Calculated properties

formula; symmetry; system; functional; remark; volume [Å³ per atom]; expt.
NiAg2Mn2O6; R3; external pressure of 6 GPa; HSE06 hybrid DFT; -; 11.0; -
Ca2LuPd7P3; I-4m2; -; HSE06 hybrid DFT; -; 17.4; -
Ti2FeIr2CuGa2; I222; -; PET-OMat-S (machine-learned potential); -; 13.9; -
In2B3N5; I-4m2; at 4 GPa; PET-OMat-S (machine-learned potential); -; 9.1; -
CsHgScF6; P312; -; OFR2; -; 20.3; -
YZrPt2; P4/mmm; -; PET-OMAD-S (machine-learned potential); -; 19.6; -
Ba3SrMg2Si4O14; Cm; +2% uniaxial strain along [010]; PET-OMAD-S (machine-learned potential); -; 14.9; -
TaPt2Ni; Pmmn; -; r²SCAN-L; -; 14.8; -
RhAlCu2; Pmm2; (001) in-plane biaxial strain of -1%; optPBE-vdW; -; 13.3; -
C8H10; Pbca; (100) in-plane biaxial strain of -4.5%; HSE06+D3; doubtful: two programs disagree under rVV10; 9.1; unstrained C8H10 (Pbca): volume 9.77 Å³/atom (150 K, diffraction)
CuAgIn2S3Te; Cm; -; HSE06 hybrid DFT; -; 25.0; -
2H-cuprous aluminate; P63/mmc; (10-10) in-plane biaxial strain of +1%; AM05; -; 10.1; unstrained CuAlO2 (P63/mmc): volume 9.99 Å³/atom (diffraction)